Calculated properties

tetragonal InMo (#129); revTPSS (remark: doubtful); average electron speed at the Fermi level 4.922 10⁵ m/s
rhombohedral Ti$_{3}$Se$_{5}$Te (#146); r²SCAN+D3(BJ); cell volume per atom 22.8 Å3/atom
orthorhombic Hf$_{2}$TiVO$_{8}$ (#25); DFT-r2SCAN; net magnetization 0.08 Bohr magnetons per atom
cubic Ag$_{4}$PbBi (#216); WC; average DOS within approximately ±0.2 eV of the Fermi level 0.371 states/eV per atom
tetragonal Ba$_{2}$SrRuS$_{6}$ (#87), at p = 3 GPa; DFT-PBEsol; unit cell dimension a 6.384 Å; lattice constant c 11.30 Å; mass per unit volume 4.728 g cm⁻³; nearest-neighbor distance averaged over all atoms 2.504 Å; shortest bond length from Sr to its first coordination sphere 2.751 Å; longest Sr–neighbour distance in the first coordination sphere 3.106 Å
cubic Ta$_{7}$Ru (#229); DFT-HSE06; cell volume per atom 17.3 Å3/atom
tetragonal Ir$_{2}$PtNi (#119); DFT-r2SCAN (remark: doubtful: the average over energy may be far from the value at the Fermi level itself, and can even change the other way); average DOS within approximately ±0.2 eV of the Fermi level 1.127 states/eV per atom
orthorhombic Zr$_{4}$As$_{3}$O (#65); DFT-r2SCAN; mass per unit volume 6.837 g cm⁻³; nearest-neighbor distance averaged over all atoms 2.495 Å; unit cell dimension a 7.411 Å; unit-cell parameter b 10.61 Å; lattice constant c 3.743 Å; mean bond length between the As site and its 6 nearest neighbours 2.731 Å
triclinic C$_{16}$H$_{8}$F$_{6}$O$_{6}$S$_{2}$ (#2); r²SCAN+D3(BJ); cell volume per atom 11.1 Å3/atom [experiment: volume = 11.34 Å³/atom (100 K, diffraction)]
monoclinic AsS (#15), at p = 6 GPa; MACE-MPA-0+D3(BJ) (machine-learned potential); cell volume per atom 20.2 Å3/atom [experiment: AsS (C2/c) at ambient pressure: volume = 25.07 Å³/atom (diffraction)]
orthorhombic CrWB$_{8}$ (#31), at p = 8 GPa; vdW-DF-cx; average DOS within approximately ±0.4 eV of the Fermi level 0.114 states/eV per atom
orthorhombic LiLa$_{2}$O$_{3}$H (#71); rVV10 (remark: doubtful: it includes the strain energy of another functional's geometry); formation energy per atom -2.77 eV/atom
tetragonal Mn$_{2}$FeAl$_{3}$ (#123), biaxial ε$_{∥}$ = +1%, (001) plane; PBEsol+DMFT; maximum long-time d-shell magnetic moment in the paramagnetic phase 2.169 Bohr magnetons; maximum equal-time d-shell moment 2.687 Bohr magnetons
orthorhombic Sc$_{4}$P$_{3}$S (#65); DFT-r2SCAN; cell volume per atom 18.5 Å3/atom
rhombohedral YInCO (#166); DFT-r2SCAN; formation energy per atom -1.38 eV/atom
triclinic C$_{7}$H$_{10}$NO$_{5}$P (#2), at p = 2 GPa; rVV10; harmonic mean of the directional hole effective masses 2.084 mₑ
orthorhombic HgSnSeTe (#38), at the lattice parameters of PbSnSeTe; r²SCAN+rVV10; nearest-neighbor distance averaged over all atoms 2.799 Å; mean bond length between the Hg site and its 5 nearest neighbours 3.098 Å
CdPbP2 (P-4m2); DFT (LDA) (remark: doubtful: it includes the strain energy of another functional's geometry); formation energy per atom 0.12 eV/atom
tetragonal HfCrAl$_{6}$ (#123), magnetic moments in a 120° spiral; DFT-PBEsol (remark: doubtful); E − E(FM start) 63.42 meV per Cr atom
triclinic PdO$_{2}$F$_{2}$ (#2), +2.4% biaxial strain in (100), no Poisson relaxation; r²SCAN+D3(BJ); ΔE vs. the undeformed cell 4.207 meV per atom; mean in-plane normal stress in the tension-positive convention 2.920 GPa
RuNiAl2 (P4/mmm), +1% biaxial strain in the (100) plane; DFT-PBEsol; average DOS within approximately ±0.2 eV of the Fermi level 0.257 states/eV per atom; average electron speed at the Fermi level 5.805 10⁵ m/s; ΔE vs. the undeformed cell 2.958 meV per atom; mean in-plane normal stress in the tension-positive convention 3.849 GPa
hexagonal CoPd$_{5}$ (#187), biaxial ε$_{∥}$ = +1.6%, (0001) plane; MVS; average DOS within approximately ±0.2 eV of the Fermi level 1.189 states/eV per atom; spin polarization ratio near the Fermi energy -72.65 %; max. atomic spin moment m$_{s}$ 2.261 Bohr magnetons
orthorhombic PtCuAl (#74); DFT-r2SCAN; unit cell dimension a 4.707 Å; unit-cell parameter b 5.203 Å; lattice constant c 6.562 Å; mass per unit volume 11.81 g cm⁻³; nearest-neighbor distance averaged over all atoms 2.491 Å
Ba2Ag4InSi3 (P-4m2); HISS; average DOS within approximately ±0.2 eV of the Fermi level 0.408 states/eV per atom
tetragonal Ba$_{2}$Ca$_{2}$Sb$_{2}$Se (#139); DFT-PBEsol; cell volume per atom 35.8 Å3/atom
rhombohedral LuSiO (#166), applied [11$\bar{2}$0]–[1$\bar{1}$00] shear of +2.25%; r²SCAN-L (remark: doubtful); CBM effective mass 0.29 mₑ
orthorhombic Ni$_{4}$InSn$_{2}$Sb (#25), at the lattice parameters of Au$_{4}$InSn$_{2}$Sb; DFT-r2SCAN; calculated band gap E$_{g}$ 0.00 eV
rhombohedral SbNiF$_{6}$ (#148), at p = 6 GPa; DFT-r2SCAN; unit cell dimension a 4.828 Å; mass per unit volume 5.174 g cm⁻³; nearest-neighbor distance averaged over all atoms 1.971 Å; shortest bond length from Ni to its first coordination sphere 1.964 Å; longest Ni–neighbour distance in the first coordination sphere 1.964 Å; ΔV/V$_{0}$ -14.33 %
monoclinic Co$_{2}$Ni$_{3}$Pt$_{3}$Al$_{4}$ (#6), at p = 5 GPa; DFT-r2SCAN; average DOS within approximately ±0.4 eV of the Fermi level 0.572 states/eV per atom; spin polarization ratio near the Fermi energy -29.54 %; max. atomic spin moment m$_{s}$ 1.771 Bohr magnetons
orthorhombic In$_{4}$GaAs$_{3}$Sb$_{2}$ (#44), biaxial ε$_{∥}$ = +1.5%, (010) plane; DFT-PBEsol; calculated band gap E$_{g}$ 0.00 eV
rhombohedral Pd$_{3}$In$_{2}$Sn$_{3}$ (#166), at p = 20 GPa; MS-PBEl; average DOS within approximately ±0.2 eV of the Fermi level 0.351 states/eV per atom
hexagonal Hf$_{3}$Pt$_{2}$NiAl$_{3}$ (#189), ε_[0001] = +0.8%, uniaxial; HSEsol; calculated band gap E$_{g}$ 0.00 eV